DFT results

| Crystal | Symmetry | Case | Method | V/N [Å3/atom] | lab value |
|---|---|---|---|---|---|
| trigonal Ti2ZrCN2 | P3m1 | under uniaxial strain of -2% in the [1-100] direction | r2SCAN | 10.5 | - |
| W3MoS6Te2 | Pm | +1.5% biaxial strain in the (001) plane | r2SCAN+D3(BJ) | 20.5 | - |
| InB2N3 | P3m1 | -2.4% uniaxial strain along [0001] | PET-MAD-S 1.6+D3(BJ) (machine-learned potential) | 8.6 | - |
| NbTa2ReS8 | P3m1 | - | PBE+D3(BJ) | 18.4 | - |
| trigonal Te | P3221 | - | AM05 | 32.3 | volume = 33.77 Å³/atom (diffraction) |
| tetragonal LiMg | P4/mmm | - | revPBE | 20.8 | - |
| MgGeN2 | P21/c | -1% biaxial strain in the (010) plane | revTPSS | 12.2 | - |
| rhombohedral SnGe7Si2 | R3m | biaxially strained by +2% in the (0001) plane | PET-MAD-S 1.6 (machine-learned potential) | 24.2 | - |
| orthorhombic Ga2AlAsSb2 | Imm2 | biaxially strained by -2% in the (001) plane | r2SCAN | 26.3 | - |
| NaLaZr2O6 | P4/mmm | at 6 GPa | PBE | 13.6 | - |
| ZrMoPd6 | Pmm2 | - | PBE | 15.8 | - |
| orthorhombic Hf3NbO8 | Amm2 | under uniaxial strain of -1% in the [010] direction | PBEsol | 10.6 | - |